Simulation summary

At the r2SCAN with HSE06 band edges level, a calcium-on-hafnium antisite defect (CaHf) in orthorhombic calcium hafnium sulfide (CaHfS3) in Pnma (at the chemical potential limit most favorable to the defect) (remark: further charges may be stable) shows a ΔHf (EF = E_VBM + Eg/2) of 1.07 eV.
According to r2SCAN+rVV10 with HSE06 band edges, La on Hg's site in Hg3ZnS4 in P-43m has a donor level (+1/0) above Ev of 1.04 eV and a donor level (+1/0) below Ec of 0.00 eV.
According to r2SCAN+rVV10 with HSE06 band edges, a lithium-for-mercury substitution (LiHg) in tetragonal MgHgCd2S4 in I-42m (remark: further charges may be stable) has a ZPL (e⁻ capture at q = 0) of 1.92 eV, a relaxation energy for electron capture in charge state 0 of 0.76 eV, a mean energy of the phonons coupled to electron capture by a center of charge 0 of 22 meV, a lower limit of the Huang-Rhys parameter for electron capture at q = 0 of 33.9, a classical barrier for nonradiative electron capture in the 0 charge state of 0.44 eV and an Eem (radiative e⁻ capture, initial charge 0) of 1.16 eV.
According to r2SCAN, the (001) surface of La2MgPtO6 in P21/c (ending in half a plane of La2O2 over 2 O) has a lowest empty surface level below the bottom of the conduction band of 0.33 eV and a mean of the two principal surface stresses (tension positive) of 1.2 N/m.
At the r2SCAN+U level, Sr4Mn3O10 in Cmce shows an average volume per atom of 13 Å³ per atom. In the lab, it shows a volume of 12.58 Å³/atom (293 K, diffraction).
At the r2SCAN level, a (001)-oriented monoclinic La5Ti2O12 surface in C2/m (top layer LaO2, then 2 O and, on the other side, top layer La, then 2 O) shows a surface energy averaged over both terminations of 0.97 J m⁻² and an average isotropic surface stress (positive = tensile) of 0.4 N/m.
At the r2SCAN with HSE06 band edges level, a missing antimony atom (VSb) in double perovskite Ca2ScSbO6 (remark: further charges may be stable) shows a no. of unpaired electrons for defect charge +3 of 0.00, a no. of unpaired electrons for defect charge -1 of 0.00, a no. of unpaired electrons for defect charge -4 of 1 and a no. of unpaired electrons for defect charge -5 of 0.00.
At the r2SCAN level, a (0001)-oriented hexagonal Ni2ZrSb surface in P63/mmc (top layer Ni, then Sb and, on the other side, top layer Zr, then Ni) shows a surface energy averaged over both terminations of 1.90 J m⁻² and an average isotropic surface stress (positive = tensile) of 0.2 N/m.
At the r2SCAN+rVV10 with HSE06 band edges level, a lithium-for-zinc substitution (LiZn) in rhombohedral ZnAlSbTe in R3m shows an acceptor level (0/−1) above Ev of 0.05 eV and an acceptor level (0/−1) below Ec of 2.00 eV.
According to r2SCAN with HSE06 band edges, an erbium-for-strontium substitution (ErSr) in rhombohedral SrGa2As2O7 in R32 (remark: The perfect crystal gains by a distortion that a defect or a carrier set off in another calculation, so it is probably unstable at 0 K, and these numbers are for the undistorted form) has a number of unpaired electrons outside 4f shells in charge state +1 of 0.00, a number of unpaired electrons outside 4f shells in charge state 0 of 1 and a number of unpaired electrons outside 4f shells in charge state -1 of 0.00.
At the r2SCAN with HSE06 band edges level, a lithium-for-cadmium substitution (LiCd) in orthorhombic ordered Cd0.5Zn0.5S in Pmc21 (at the chemical potential limit most favorable to the defect) shows a ΔHf (EF = E_VBM + Eg/2) of 0.09 eV.
At the r2SCAN with HSE06 band edges level, a chlorine-for-oxygen substitution (ClO) in triclinic In2O(PO4) in P-1 (2i site at (0.26, 0.99, 0.04)) (remark: further charges may be stable) shows a no. of unpaired electrons for defect charge +1 of 0.00 and a no. of unpaired electrons for defect charge 0 of 1.
According to r2SCAN with HSE06 band edges, N on S's site in In2S3 in I41/amd (site 16h at 0 0.01 0.75) has a no. of unpaired electrons for defect charge +3 of 0.00, a no. of unpaired electrons for defect charge +2 of 1, a no. of unpaired electrons for defect charge +1 of 0.00 and a no. of unpaired electrons for defect charge -1 of 0.00.
According to r2SCAN, a random mixed crystal of AgGa(S1−xSex)2 (x = 0.896) in I-42d has an average Ag–S nearest-neighbor distance of 2.55 Å, an average Ag–Se nearest-neighbor distance of 2.65 Å, an average Ga–S nearest-neighbor distance of 2.31 Å and an average Ga–Se nearest-neighbor distance of 2.42 Å.
At the r2SCAN with HSE06 band edges level, a missing boron atom (VB) in monoclinic BaBiBS4 in C2/m shows a zero-phonon line for hole capture in charge state -3 of 1.47 eV, a relaxation energy for hole capture in charge state -3 of 0.85 eV, a mean phonon energy ħω for hole capture at q = -3 of 23 meV, a crossing-point barrier for nonradiative multiphonon hole capture by the center in charge state -3 of 0.11 eV, a peak emission energy Eem for hole capture at charge -3 (if radiative) of 0.62 eV and an emission linewidth at room temperature for hole capture by the -3 charge state of 0.51 eV.
At the r2SCAN with HSE06 band edges level, interstitial sodium (Na_i) in monoclinic sodium ditellurite (Na2Te2O5) in C2/c (remark: further charges may be stable) shows a zero-phonon line for hole capture in charge state 0 of 2.62 eV, a relaxation energy for hole capture in charge state 0 of 1.73 eV, a mean phonon energy ħω for hole capture at q = 0 of 39 meV, a lower limit on the Huang–Rhys factor for hole capture by a center of charge 0 of 44.8, a crossing-point barrier for nonradiative multiphonon hole capture by the center in charge state 0 of 0.12 eV and a peak emission energy Eem for hole capture at charge 0 (if radiative) of 0.89 eV.